Simulation summary

Formula & Symmetry & Case & Method & Remark & Volume [A^3/atom] & measured \\
\hline
Ca4Se3O & Pm-3m & - & PBEsol & - & 23.0 & - \\
TaW2 & P-3m1 & - & PBE & - & 16.7 & - \\
half-Heusler BiCuMg & - & - & PET-OMAD-S (machine-learned potential) & - & 21.2 & - \\
delafossite RhAgO2 & - & - & PBE & - & 13.2 & - \\
intermetallic MoCu & P4/nmm & - & PBEsol & - & 13.7 & - \\
ReSTe & F-43m & - & PET-OMAD-S (machine-learned potential) & - & 21.1 & volume 21.11 Å³/atom (296 K, diffraction) \\
TiTaW2 & P4/mmm & - & PBEsol & - & 16.0 & - \\
ordered Sn0.25Si0.75 & P-4m2 & ε_biax = +0.75% in the (001) plane & r2SCAN & - & 23.6 & - \\
cubic BaSnO3 & Pm-3m & at 20 GPa & PBE & - & 13.1 & BaSnO3 (Pm-3m) at ambient pressure: volume 13.87 Å³/atom (diffraction) \\
Ti & P6/mmm & at 8 GPa & PBEsol & - & 15.5 & Ti (P63/mmc) at ambient pressure: volume 17.64 Å³/atom (diffraction) \\
VTi2CN2 & I4mm & - & PBEsol & - & 9.2 & - \\
Nowotny–Juza lithium zinc phosphide & - & - & r2SCAN & - & 15.5 & volume 16.08 Å³/atom (diffraction) \\
B1 barium monosulfide & - & ε_biax = +2.4% in the (001) plane & PBEsol & - & 33.3 & unstrained BaS (Fm-3m): volume 32.58 Å³/atom (diffraction) \\
BeCdSSe & P3m1 & - & PBE & - & 21.4 & - \\
intermetallic RuNiAl2 & Fm-3m & - & r2SCAN & - & 12.5 & - \\
ordered Mg0.25Zn0.75S & I-42m & - & PBEsol & - & 20.0 & - \\
wurtzite boron nitride & - & ε_biax = +0.8% in the (11-20) plane & GFN1-xTB (tight binding) & - & 6.0 & unstrained BN (F-43m): volume 5.91 Å³/atom (diffraction) \\
B1 strontium monosulfide & - & ε_biax = +1.5% in the (111) plane & r2SCAN & - & 28.2 & unstrained SrS (Fm-3m): volume 27.26 Å³/atom (diffraction) \\
platinous sulfide & P4_2/mmc & - & GFN1-xTB (tight binding) & doubtful: it relaxed to a cell whose proportions differ from the given one's by over 8% & 18.6 & volume 18.36 Å³/atom (diffraction) \\
molybdenum & - & ε_biax = -0.8% in the (001) plane & PBEsol & - & 15.2 & unstrained Mo (Im-3m): volume 15.57 Å³/atom (diffraction) \\
CsCl-type GaRu & - & at 1.5 gigapascals & PBEsol & - & 13.3 & GaRu (Pm-3m) at ambient pressure: volume 13.64 Å³/atom (diffraction) \\
zinc monoselenide & - & at 0.5 gigapascals & PBE & - & 23.4 & ZnSe (F-43m) at ambient pressure: volume 22.55 Å³/atom (diffraction) \\
BeSSe4 & I-4 & - & PBEsol & - & 21.1 & - \\
NaTaN2 & R-3m & - & SCAN & - & 11.8 & - \\